formula & symmetry & system & method & remark & result & experimental value \\
\hline
intermetallic Mo$_2$Al$_3$ & I4/mmm, tetragonal & under 3 GPa pressure & PET-OMAD-S (machine-learned potential) & - & volume 15 Å^3/atom & - \\
intermetallic TaNi$_6$Cd & P4/mmm, tetragonal & under biaxial strain of -1% in the (001) plane & LAK & - & volume 13 Å^3/atom & - \\
Mg2Hg2ZnSe5 & Imm2 & - & DFT (r2SCAN) & - & formation energy from the elements -0.8 eV atom⁻¹ & - \\
cubic Laves phase ScCo$_2$ & - & - & DFT-PBEsol & - & density of states within about 0.2 eV of the Fermi energy 1.284 states/eV per atom; spin polarisation in the vicinity of the Fermi level -26.65 %; VRH shear modulus G 61.74 GPa; polycrystalline Young's modulus (Hill) 151.5 GPa; c$_{11}$ 160.4 GPa; c$_{12}$ 58.44 GPa & - \\
As$_2$Te$_5$ & C2/m, monoclinic & - & DFT (LDA) & - & density of states within about 0.2 eV of the Fermi energy 0.118 states/eV per atom & - \\
Eu$_2$O$_2$Se & P$\bar{3}$m1, trigonal & - & OFR2 & - & density of states within about 0.2 eV of the Fermi energy 1.421 states/eV per atom; spin polarisation in the vicinity of the Fermi level 97.73 %; largest local spin magnetic moment μ$_{spin}$ 5.917 μB & - \\
copper rhodium iodide Cu$_2$RhI$_6$ & R$\bar{3}$, rhombohedral & - & rVV10 & - & volume 30 Å^3/atom & - \\
intermetallic TaTi$_3$ & I4/mmm, tetragonal & - & DFT (LDA) & - & density of states within about 0.2 eV of the Fermi energy 1.651 states/eV per atom; average Fermi velocity 2.923 10⁵ m/s & - \\
In2B2P3As & P3m1 & - & PET-OMat-S (machine-learned potential) & doubtful: it includes the strain energy of another functional's geometry & formation energy from the elements 0.1 eV atom⁻¹ & - \\
C15 LuNi$_2$ & - & in the PuNi$_2$ lattice & DFT (r2SCAN) & - & largest local spin magnetic moment μ$_{spin}$ 0.000 μB; Voigt-Reuss-Hill Poisson ratio ν$_{VRH}$ 0.314; polycrystalline longitudinal sound velocity 4.175 km/s; v$_t$ (polycrystal) 2.175 km/s; Debye temperature from elastic constants 294.8 K & unstrained LuNi2 (F-43m): Debye temperature 278 K (polycrystal, calorimetric, Cp/T against T² below 4 K) \\
C$_6$Br$_6$ & P2$_1$/c, monoclinic & in the C$_6$I$_6$ lattice & HSE06+D3 & - & calculated minimum direct band gap 3.820 eV & - \\
manganese tetraboride & Immm, orthorhombic & under biaxial strain of +0.5% in the (001) plane & DFT-PBEsol & - & a 2.949 Å; lattice parameter b 4.615 Å; c-axis lattice parameter 5.347 Å; calculated density 4.480 g/cc; ⟨d$_{NN}$⟩ 1.775 Å; shortest center-to-vertex distance in the Mn coordination polyhedron 2.048 Å & unstrained MnB4 (monoclinic): density 4.45 g/cm³ (theoretical density from lattice) \\
calcium copper oxide CaCu$_2$O$_3$ & Pmmn, orthorhombic & under biaxial strain of -0.5% in the (001) plane & MACE-MPA-0 (machine-learned potential) & - & strain energy 0.343 meV per atom; average in-plane stress (σ$_{xx}$ + σ$_{yy}$)/2 (tensile > 0) -0.863 GPa & - \\
niobium titanium phosphide NbTi$_3$P$_2$ & I4mm, tetragonal & - & optB88-vdW & doubtful: the average over energy may be far from the value at the Fermi level itself, and can even change the other way & density of states within about 0.2 eV of the Fermi energy 0.665 states/eV per atom & - \\
Zr2PtNiSi4 & Cmc21 & +2.25% biaxial strain in the (001) plane, other dimensions held & DFT-PBEsol & - & calculated E$_g$ 0.0 eV & - \\
A15 V$_3$Pb & - & - & DFT (LDA) & - & volume 15 Å^3/atom & volume 15.04 Å³/atom (diffraction) \\